{"formula": "zinc orthotitanate", "sg": "Pbam, No. 55", "expt.": "Zn2TiO4 (P4322): volume 10.81 Å³/atom (diffraction)", "xc": "DFT-r2SCAN", "volume [Å³ per atom]": 10.7}
{"formula": "La3Sb4Sc4Y", "sg": "I4mm, No. 107", "xc": "DFT-HSE06", "volume [Å³ per atom]": 27.8}
{"formula": "Ta2Fe", "sg": "P-3m1", "case": "at 2.5 GPa", "xc": "SevenNet-l3i5 (machine-learned potential)", "volume [Å³ per atom]": 15.2}
{"formula": "Au4BC", "sg": "P4/mmm", "xc": "vdW-DF-cx", "volume [Å³ per atom]": 14.8}
{"formula": "MgAgAs", "sg": "P4/nmm", "expt.": "MgAgAs (F-43m): volume 20.25 Å³/atom (diffraction)", "xc": "PET-MAD-S 1.6 (machine-learned potential)", "volume [Å³ per atom]": 18.9}
{"formula": "AgCu2O4Sb", "sg": "I-42m, No. 121", "xc": "DFT-PBEsol", "volume [Å³ per atom]": 13.5}
{"formula": "Mg2PbS4Sn", "sg": "Pmm2, No. 25", "xc": "DFT-PBEsol", "volume [Å³ per atom]": 21.4}
{"formula": "InSbSe", "sg": "Pm, No. 6", "xc": "r2SCAN+D4", "volume [Å³ per atom]": 33.9}
{"formula": "CaCu2SiP", "sg": "I4mm", "xc": "PET-OMat-S (machine-learned potential)", "volume [Å³ per atom]": 15.9}
{"formula": "Ag2ZnTiS4", "sg": "I-4", "xc": "DFT-r2SCAN", "volume [Å³ per atom]": 21.8}
{"formula": "Cu2HgSe2Te2Zr", "sg": "Fmm2, No. 42", "case": "(100) plane strained biaxially by +2%", "xc": "MS0", "volume [Å³ per atom]": 27.3}
{"formula": "Rh2CuZn3", "sg": "Cmmm", "xc": "DFT-HSE06", "volume [Å³ per atom]": 13.3}
{"formula": "GeMnRhTi", "sg": "F-43m, No. 216", "xc": "DFT (LDA)", "volume [Å³ per atom]": 12.7}
{"formula": "CMo2NTa2", "sg": "Pm, No. 6", "xc": "DFT-r2SCAN", "volume [Å³ per atom]": 13.0}
{"formula": "CdPt5As", "sg": "P4/mmm", "xc": "TM", "volume [Å³ per atom]": 16.1}
{"formula": "Mn4ScTi", "sg": "F-43m, No. 216", "case": "(111) plane strained biaxially by -1%", "xc": "DFT-r2SCAN", "remark": "doubtful", "volume [Å³ per atom]": 13.5}